rhombohedral ordered Sc0.6Al0.4N (R-3m, No. 166), -4.5% isotropic strain within the (0001) plane
functional: r2SCANh
computed smallest direct gap: 2.169 eV

tetragonal ordered Zr0.5Ti0.5S2 (P-4m2, No. 115)
functional: r2SCAN+rVV10
computed smallest direct gap: 0.583 eV

orthorhombic BaSrTi2O6 (Imm2, No. 44), +3.6% isotropic strain within the (010) plane
functional: DFT (PBE)
computed smallest direct gap: 2.568 eV
measured: BaSrTi2O6 (alloy, Pm-3m): smallest direct gap = 3.96 eV (film, optical transmittance)

hexagonal PbZnS2 (P-6m2, No. 187)
functional: HSE06@PBE
computed smallest direct gap: 1.882 eV

Cs2AgInI6 (Fm-3m)
functional: HSE06 hybrid DFT
computed smallest direct gap: 0.198 eV

monoclinic MgC2 (C2/c, No. 15)
functional: HSE06 hybrid DFT
computed smallest direct gap: 4.795 eV

orthorhombic Sb2Se3 (Pnma, No. 62), uniaxially strained by -0.5% along [001]
functional: HSE06@PBE
computed smallest direct gap: 1.226 eV
measured: unstrained Sb2Se3 (orthorhombic, Pnma): smallest direct gap = 1.17 eV (298 K)

Ag3PO4 (C2/c), +2% biaxial strain in the (010) plane
functional: DFT-LDA
computed smallest direct gap: 0.753 eV

Ga3P2N (Cmc21), +2.4% uniaxial strain along [001]
functional: DFT-LDA
computed smallest direct gap: 1.362 eV

trigonal YScO3 (P3m1, No. 156)
functional: PBE+D3(BJ)
computed smallest direct gap: 4.029 eV

monoclinic PdZnP4 (Pc, No. 7)
functional: WC
computed smallest direct gap: 0.818 eV

GaTe, freestanding sheet, using the GaSe cell parameters
functional: HSE06@PBE
computed smallest direct gap: 2.976 eV

trigonal Hf2ZrO6 (P-3m1, No. 164), pressurized to 2.5 GPa
functional: PBE+rVV10L
computed smallest direct gap: 3.760 eV

Cd3Be3SSe5 (P3m1)
functional: DFT (PBEsol)
computed smallest direct gap: 0.843 eV

wurtzite GaP (P63mc)
functional: HSE06+D3(BJ)
computed smallest direct gap: 2.103 eV
measured: GaP (P63mc): band gap = 2.19 eV (nanostructure, film, 10 K, photoluminescence excitation)

Pb2ZrTiO6 (Pmm2), +1% biaxial strain in the (010) plane
functional: RPBE
computed smallest direct gap: 2.363 eV

wurtzite MgTe (P63mc), started as wurtzite
functional: GW (G0W0@LDA)
computed smallest direct gap: 3.581 eV
measured: band gap = 3.49 eV (β, wurtzite, direct)

trigonal Ca3P2 (P-3m1, No. 164), uniaxially strained by +2% along [11-20]
functional: PBE0
computed smallest direct gap: 2.814 eV

rhombohedral InAlO3 (R-3, No. 148)
functional: HSEsol
computed smallest direct gap: 4.420 eV

orthorhombic Sc2AlN3 (Immm, No. 71)
functional: r2SCAN meta-GGA
computed smallest direct gap: 2.045 eV

monoclinic Sc2GeSiO7 (Cm, No. 8)
functional: r2SCAN+rVV10
computed smallest direct gap: 5.223 eV

tetragonal Zr2GeSiO8 (I-4, No. 82), +3% isotropic strain within the (110) plane
functional: HSE06@PBE
computed smallest direct gap: 5.940 eV

Y2TaNbO8 (P2)
functional: RPBE
computed smallest direct gap: 3.772 eV

tetragonal Pb3ZrHf2O9 (P4mm, No. 99)
functional: rev-vdW-DF2
remark: doubtful
computed smallest direct gap: 2.631 eV

tetragonal ScNbO4 (P-4m2, No. 115)
functional: HSE03
computed smallest direct gap: 3.172 eV
measured: ScNbO4 (monoclinic wolframite-type, P2/c): band gap = 4.8 eV (powder, UV-vis diffuse reflectance)

c-HfO2
functional: r2SCAN meta-GGA
computed smallest direct gap: 4.288 eV
measured: HfO2 (phase not stated): smallest direct gap = 5.9 eV

HfTiO4 (R-3m), on the lattice of HfZrO4
functional: r2SCAN+rVV10
computed smallest direct gap: 2.037 eV

tetragonal Sr3ZrHf2O9 (P4/mmm, No. 123), +1.5% isotropic strain within the (001) plane
functional: DFT (PBEsol)
computed smallest direct gap: 3.570 eV

β-Ge3N4 (P63/m, No. 176), -1% isotropic strain within the (0001) plane
functional: HSE06 hybrid DFT
computed smallest direct gap: 3.448 eV

W3S5Se, sheet
functional: HSE06 hybrid DFT
computed smallest direct gap: 2.452 eV

monoclinic TiCl4 (P2/c, No. 13)
functional: HSE03
computed smallest direct gap: 3.451 eV

Sc3AlN4 (Cmmm), +2% uniaxial strain along [001]
functional: r2SCAN meta-GGA
computed smallest direct gap: 0.622 eV